* Pb2CdTe3 (space group #71), (001) slab, slab thickness = 6.6 Å: HSE06 calculated smallest direct gap 0.406 eV
* Ge5SSe3Te (space group R3m), (11-20) surface, 4.0 Å film: HISS calculated smallest direct gap 1.717 eV
* YTaN2O (space group Pnma), (100) surface, 11.4 Å film: HSE06 calculated smallest direct gap 3.231 eV; vs expt.: bulk YTaN2O (alloy, Pnma): band gap = 2.1 eV (diffuse reflectance)
* NbTeI3 (space group #13), nanosheet, layer count 2: HSE06+D3(BJ) calculated smallest direct gap 1.405 eV
* Cd4ZnS5 (space group #44), (100) slab, slab thickness = 6.1 Å: PBEsol calculated smallest direct gap 1.847 eV
* Ca2SnS4 (space group #55), (100) slab, slab thickness = 10.6 Å: HSE06 calculated smallest direct gap 1.821 eV
* Fr4OCl2 (space group #139), (100) slab, slab thickness = 11.6 Å: r2SCAN+D4 calculated smallest direct gap 0.974 eV
* K2AgVS4 (space group #70), (010) slab, slab thickness = 6.4 Å: HISS calculated smallest direct gap 2.768 eV
* BeZnTe2 (space group #33), (010) slab, slab thickness = 4.1 Å: HSE06 calculated smallest direct gap 3.527 eV
* KTlSe2 (space group #140): HSE06 calculated smallest direct gap 2.016 eV
* RbZnInAs2 (space group #12), (100) slab, slab thickness = 6.7 Å: HISS calculated smallest direct gap 1.149 eV
* K2HOCl (space group P21/m): HSE06 calculated smallest direct gap 5.406 eV
* Al5P2Sb3 (space group I-4m2), (100) surface, 8.3 Å film: HSE12s calculated smallest direct gap 1.422 eV
* Si2GeSn (space group #42), (110) slab, hydrogen-terminated film, 13.0 Å thick: r2SCAN+rVV10 calculated smallest direct gap 1.056 eV
* SrWO4 (space group P2/c), (010) surface, 5.8 Å film: HSE06 calculated smallest direct gap 6.276 eV
* MoSSe (space group #160): rVV10 calculated smallest direct gap 1.477 eV
* Sn2PtS6 (space group #148), nanosheet, thickness 1 layer: r2SCAN+D3(BJ) calculated smallest direct gap 2.411 eV
* Mo3S2Se3Te (space group Cm): r2SCAN+D3(BJ)-ATM+SOC calculated smallest direct gap 1.351 eV
* Lu2MoO6 (space group #121), (101) slab, slab thickness = 7.7 Å: r2SCAN calculated smallest direct gap 3.790 eV
* TiTe (space group Pnma), (110) surface, 9.7 Å film: HISS+SOC (remark: doubtful) calculated smallest direct gap 0.521 eV
* InGaF6 (space group R-3), (11-20) surface, 12.9 Å film: HISS calculated smallest direct gap 6.733 eV
* Cs4Cl3Br (space group #139), (100) slab, slab thickness = 7.0 Å: r2SCAN calculated smallest direct gap 5.058 eV
* FeC6Sn2N6 (space group #147), nanosheet, thickness 1 layer: HSE12s+SOC calculated smallest direct gap 5.373 eV, hole mass (harmonic mean over directions) 7.975 m_e
* Ba2Se3 (space group #109), (110) slab, slab thickness = 6.4 Å: HSE06 calculated smallest direct gap 2.002 eV
* Hf3PtSe8 (space group #12), nanosheet, thickness 1 layer: r2SCAN+D3(BJ) calculated smallest direct gap 0.986 eV
* Pb5SSe2Te2 (space group C2/m), (010) surface, 4.4 Å film: optPBE-vdW calculated smallest direct gap 1.321 eV
* BaPdO3 (space group P63mc), (10-10) surface, 19.6 Å film: HSE06 calculated smallest direct gap 3.485 eV
* Zr3TiS8 (space group #166), nanosheet, layer count 2: rVV10 calculated smallest direct gap 0.650 eV
* Sn3P4 (space group R-3m), (11-20) surface, 8.2 Å film: HSE06 calculated smallest direct gap 0.338 eV
* Ti2TeSe6 (space group C2/m): HSE06+D3(BJ) calculated smallest direct gap 0.701 eV
* Sr2ZnWO6 (space group I4/m), (100) surface, 11.1 Å film: LDA calculated smallest direct gap 2.497 eV
* SnGeSSe (space group #11), nanosheet, thickness 1 layer: HSE06@PBE calculated smallest direct gap 1.819 eV